| Compound | Space group | Case | Method | Remark | Result | observed |
|---|---|---|---|---|---|---|
| Li$_4$CuNI$_2$ | Immm, no. 71 | - | r²SCAN | - | V/N 20.0 Å^3/atom | - |
| Sr$_2$MgCrO$_6$ | I4/m, no. 87 | - | GGA-PBEsol | - | bulk modulus B$_0$ 144 GPa | - |
| Ag$_2$CuSiTe$_4$ | I-42m, no. 121 | - | r²SCAN+SOC | - | V/N 28.7 Å^3/atom | - |
| L21 Co$_2$FeAl | - | under uniaxial strain of -0.75% in the [111] direction | optB88-vdW | - | total magnetic moment per atom 1.23 μB/atom | unstrained Co2FeAl (Fm-3m): saturation moment per atom 1.32 μB (low temperature compared to Tc, SQUID magnetometry) |
| ZnIn$_2$GeO$_6$ | R3, no. 146 | - | r²SCAN | - | lattice constant a 5.273 Å; c 13.94 Å; density 6.882 g cm⁻³; average nearest-neighbour interatomic distance 1.964 Å | - |
| RbAuSe | Cmcm | - | r²SCAN+D3(BJ) | - | V/N 31.5 Å^3/atom | volume 31.76 Å³/atom (diffraction) |
| TiOsIn$_2$ | F-43m, no. 216 | - | SevenNet-l3i5 (machine-learned potential) | - | V/N 18.5 Å^3/atom | - |
| HfTaPt10 | C2/m | - | HSE | - | formation enthalpy -0.76 eV/atom | - |
| HfRuPdGa | I-4m2, no. 119 | - | TM | - | formation enthalpy -0.70 eV/atom | - |
| Fe$_2$CoSi | I-4m2, no. 119 | - | HSE | - | total magnetic moment per atom 1.75 μB/atom | Fe2CoSi (inverse Heusler Xa (Hg2CuTi type), F-43m): saturation moment per atom 1.248 μB |
| ordered NbGa$_{0.5}$Al$_{1.5}$ | R-3m, no. 166 | at 6 GPa | HSE | without LO-TO splitting | highest phonon wavenumber at q = 0 (without LO–TO splitting) 569 1/cm | - |
| YTiCu$_2$ | P4/mmm, no. 123 | - | GGA-PBEsol | without LO-TO splitting | highest phonon wavenumber at q = 0 (without LO–TO splitting) 212 1/cm | - |
| Ta3Co2In3 | P-62m | - | r²SCAN | - | total magnetic moment per atom 0.28 μB/atom | - |
| ilmenite-type ZnSnO$_3$ | - | - | PET-MAD-S 1.6 (machine-learned potential) | without LO-TO splitting | highest phonon wavenumber at q = 0 (without LO–TO splitting) 632 1/cm | - |
| orthorhombic Ta₂NbMoP₄ | Pmm2 | - | GGA-PBEsol | without LO-TO splitting | highest phonon wavenumber at q = 0 (without LO–TO splitting) 411 1/cm | - |
| r-BN | - | at 3 GPa | r²SCAN+rVV10 | - | lowest Γ-point phonon frequency excluding acoustic modes (imaginary reported as negative) 747.4 1/cm; isotropic average of the lattice thermal conductivity tensor at 300 K in the absence of isotopic disorder 403.0 W/mK | - |
| Ta2V2CN | Pm | - | HSE | doubtful: it includes the strain energy of another functional's geometry | formation enthalpy -0.80 eV/atom | - |
| Fr2LuAgI6 | Fm-3m | - | r²SCAN+SOC | - | formation enthalpy -1.53 eV/atom | - |
| ordered Cd$_{0.75}$Zn$_{0.25}$Se$_{0.75}$Te$_{0.25}$ | P3m1, no. 156 | - | Stillinger-Weber (force field) | without LO-TO splitting | highest phonon wavenumber at q = 0 (without LO–TO splitting) 298 1/cm | - |
| PtRh3 | Cmmm | - | GGA-PBEsol | - | V/N 13.9 Å^3/atom | - |
| C40 CrSi$_2$ | - | - | MS2 | - | V/N 11.6 Å^3/atom | volume 12.02 Å³/atom (diffraction) |
| AlBNP | Pmm2, no. 25 | - | OFR2 | - | V/N 11.2 Å^3/atom | - |
| SrPtSi$_3$ | Fmm2, no. 42 | - | SevenNet-l3i5 (machine-learned potential) | - | maximum zone-centre vibrational frequency of the computational cell 383.3 1/cm | - |
| Au$_3$TaTe$_4$ | P-43m, no. 215 | - | GGA-PBEsol | - | harmonic mean of the directional hole effective masses 0.279 m_0; G$_{Hill}$ 16.90 GPa; VRH-averaged elastic modulus E 42.71 GPa; c$_{11}$ 55.12 GPa; c$_{12}$ 17.59 GPa | - |